Calculated properties

Q: What does PBE give for GdHgAl (space group P63/mmc)?
A: The net magnetization is 2.45 μB per atom.

Task: estimate the WC result for Ru₂Co₂PdNi₃ (space group Pmm2, No. 25).
Answer: net magnetization 0.74 μB per atom

Q: What does PBE give for MnFe₄Pt₂Pd₃ (space group Pm, No. 6)?
A: The net magnetization is 1.75 μB per atom.

Q: What does PBEsol give for MnFeNi₆ (space group P4/mmm, No. 123) (biaxially strained by -2.25% in the (110) plane, cell otherwise fixed)?
A: The net magnetization is 1.16 μB per atom.

Q: What does PBEsol give for MnFeAs (space group P4/nmm, No. 129) (biaxially strained by +1.5% in the (001) plane, cell otherwise fixed)?
A: The net magnetization is 0.00 μB per atom.

Q: What does PBE give for Fe2TaNbO8 (space group Imm2) (remark: not the ground state)?
A: The net magnetization is 0.83 μB per atom.

Task: estimate the PBE+U result for Ag6CuVF12 (space group R-3).
Answer: net magnetization 0.00 μB per atom

Task: estimate the PBE result for B2 NiMn.
Answer: net magnetization 2.18 μB per atom

Q: What does r2SCAN give for Cr₂W₂O₉ (space group Fddd, No. 70)?
A: The net magnetization is 0.00 μB per atom.

Task: estimate the PBE result for Fe3CoPt4Ag4 (space group Pmm2).
Answer: net magnetization 1.06 μB per atom

Task: estimate the PBEsol result for TaWCo₆ (space group P6̄m2, No. 187) (FM state).
Answer: net magnetization 0.00 μB per atom

Task: estimate the PBEsol result for YTiO3 (space group P63/mmc).
Answer: net magnetization 0.04 μB per atom
In experiments on YTiO3 (Pnma), the saturation moment per atom is 0.166 μB (single crystal).

Task: estimate the PBEsol result for Mn3Co3GaGe (space group P4mm) (+1% uniaxial strain along [001]).
Answer: net magnetization 1.18 μB per atom

Q: What does r2SCAN give for CoRu (space group R-3m) (remark: not the ground state; doubtful)?
A: The net magnetization is 1.12 μB per atom.

Q: What does PBE+D3(BJ) give for VZrS2Se2 (space group P-3m1) (+3% biaxial strain in the (0001) plane, other dimensions held)?
A: The net magnetization is 0.19 μB per atom.

Q: What does PBEsol give for Sr2CoWO6 (space group Fm-3m)?
A: The net magnetization is 0.30 μB per atom.